Compound & Symmetry & Case & lab value & Functional & Remark & Maximum zone-center phonon frequency (no LO-TO splitting) [cm^-1] \\
\hline
LaScNi$_2$Sn$_2$ & No. 164 & pressure: 2 GPa & - & HISS & without LO-TO splitting & 249 \\
Sc$_3$As$_2$S & No. 164 & +1.2% (0001) biaxial strain & - & DFT (r2SCAN) & without LO-TO splitting & 286 \\
Hf$_2$PdAu & No. 225 & - & - & PET-OMat-S (machine-learned potential) & without LO-TO splitting & 115 \\
CrFeCoSi & No. 216 & - & - & PET-OMat-S (machine-learned potential) & without LO-TO splitting & 335 \\
Fe7Al2 & P-3m1 & at 3 GPa & - & MEAM (force field) & without LO-TO splitting & 358 \\
Hf$_3$Co$_2$Cu & No. 123 & - & - & SevenNet-l3i5 (machine-learned potential) & without LO-TO splitting & 142 \\
zinc blende indium monoantimonide & - & uniaxial [110] strain of +2.4% & unstrained InSb (zinc blende, F-43m): highest zone-centre phonon 180 cm⁻¹ (Raman spectroscopy) & DFT-PBEsol & without LO-TO splitting & 174 \\
Cs$_3$Au$_2$Br & No. 71 & pressure: 3 GPa & - & DFT (r2SCAN) & without LO-TO splitting & 119 \\